compound; space group; system; theory; remark; computed minimum direct band gap [eV]; lab value
Ba3Lu4O9; R32, no. 155; +2% biaxial strain in the (0001) plane, other dimensions held; mBEEF; -; 3.860; unstrained Ba3Lu4O9 (R3): band gap 5.64 eV (powder, diffuse reflectance)
CaI4Tl2; C2/m, no. 12; -2.4% uniaxial strain along [010]; evGW0@PBEsol; -; 4.090; -
AsTe2; C2/m; on the lattice of SbTe2; HISS+SOC; -; 0.485; -
BeGeNa2SSe3; P1, no. 1; -; DD-RSH-CAM; -; 3.834; -
ordered In0.5Ga0.5P0.25As0.75; P3m1, no. 156; at 4 GPa; r2SCAN; -; 0.409; -
ordered Rb1.5K0.5S; P-4m2, no. 115; -; HSE06; -; 2.999; -
zinc-blende GaN; F-43m; +3.6% shear strain between [110] and [001]; HSE06; -; 2.865; unstrained GaN (zincblende, F-43m): band gap 3.23 eV (298 K)
Ge2S3; R-3; -2% uniaxial strain along [0001]; rVV10; -; 0.395; -
Cd2HgS2Se; R3m, no. 160; -; HSE06; -; 0.934; -
ClSbTe; C2/m, no. 12; on the lattice of SbSeCl; HSE06+D3(BJ); doubtful: the gap is so narrow that the bands may be crossed or inverted; 1.189; -
O8SnSrV2; P-3m1, no. 164; -; DD-RSH-CAM; -; 6.989; -
ordered TiPtSn0.75Si0.25; Pmm2, no. 25; on the lattice of Ti4Pt4Ge3Si; HSE06; -; 1.537; -
Ge3Sb2Se2Te4; R3m, no. 160; -; HSE06; -; 0.357; -
Cs2TlInF6; Fm-3m; -; HSE06; -; 5.948; -
Cu2Se3Si; Imm2, no. 44; on the lattice of Cu2SiS3; HISS; -; 1.168; -
GeO4Zr; Cmmm, no. 65; -0.75% biaxial strain in the (010) plane; revM11; -; 8.992; -
chalcopyrite CdP2Si; -; +2% biaxial strain in the (100) plane, other dimensions held; HSE06; -; 2.137; unstrained CdP2Si (I-42d): smallest direct gap 2.65 eV (298 K)
Br5Cs2HfI; I4mm, no. 107; +2% uniaxial strain along [110]; r2SCANh; -; 3.764; -
YBiO4; C2/c; on the lattice of LaBiO4; WC; -; 0.756; -
CsNbO3; R3m; on the lattice of TlNbO3; HSE12; -; 4.975; -
CdHg2S5SeZn3; Cm, no. 8; +2.4% biaxial strain in the (001) plane; LDA; -; 0.241; -
S; P3221, no. 154; +2.4% shear strain between [1-100] and [11-20]; mTASK; -; 3.600; -
IMgNaTe; P3m1, no. 156; -; WC; -; 2.464; -
Cs3NbO2S2; Imm2, no. 44; -; HSE06; -; 4.065; -